First-principles data

According to RPBE, B1 YN (+0.8% [110] uniaxial strain) has a volume per atom of 15.1 Å^3/atom. Measurements on unstrained YN (Fm-3m) find a volume of 14.50 Å³/atom (diffraction).
According to SevenNet-l3i5 (machine-learned potential), MgZnF$_4$ [Cmmm] has a bulk modulus B of 94 GPa.
According to PET-OMAD-S+D3(BJ) (machine-learned potential), wurtzite LiBr [P6$_3$mc] has a formation energy from the elements of -1.74 eV atom⁻¹. Measurements on LiBr (NaCl type, Fm-3m) find a formation enthalpy of -83.9 kcal/mol (298 K).
At the DFT-LDA level, double perovskite Sr$_2$FeCoO$_6$ [Fm$\bar{3}$m] shows a magnetic moment per atom of 0.56 μB/atom. In the lab, SrFe0.5Co0.5O3 (alloy, Pm-3m) shows a saturation moment per atom of 0.604 μB.
According to GGA-PBE, SnSiGe$_2$ [Pmm2] (pressure: 1 GPa) has a longest Ge bond length in the first coordination shell of 2.629 Å and a relative change in volume ΔV/V$_0$ of -1.793 %.
At the DFT-LDA level, Pt$_2$SSe$_3$ [Cm] (+1.6% (100) biaxial strain) shows a volume per atom of 18.9 Å^3/atom.
According to DFT-LDA, CuSnO$_2$ [P4mm] (+1.5% (001) biaxial strain) has a total energy per atom referenced to zero strain of 4.974 meV per atom and an average of the two in-plane principal stresses (tension taken as positive) of 3.338 GPa.
At the GGA-PBEsol level, CoP2O6 [P42/mnm] shows a mass density of 4.926 g/cc, a mean nearest-neighbour distance of 1.748 Å, a cell length a of 4.249 Å, a lattice parameter c of 8.099 Å and a ⟨d$_{NN}$⟩ (P site, 6-fold coordination) of 1.737 Å.
At the GGA-PBE level, ScLa$_2$AlO$_6$ [R3] shows a Debye temperature derived from elastic moduli of 416.1 K.
At the PET-OMAD-S (machine-learned potential) level, Ga3Al3NP5 [Pmm2] shows a min. optical phonon freq. at Γ (imag. as negative) of 65.60 1/cm.
At the GGA-PBE level, HfWSe$_5$ [I4mm] (pressure: 1 GPa) shows an electronic DOS in a window of about ±0.2 eV centered on the Fermi energy of 0.572 states/eV per atom.
At the GGA-PBEsol level, TiCrO$_3$ [R3c] shows a cell length a of 4.933 Å, a lattice parameter c of 13.80 Å, a mass density of 5.064 g/cc and a mean nearest-neighbour distance of 1.963 Å.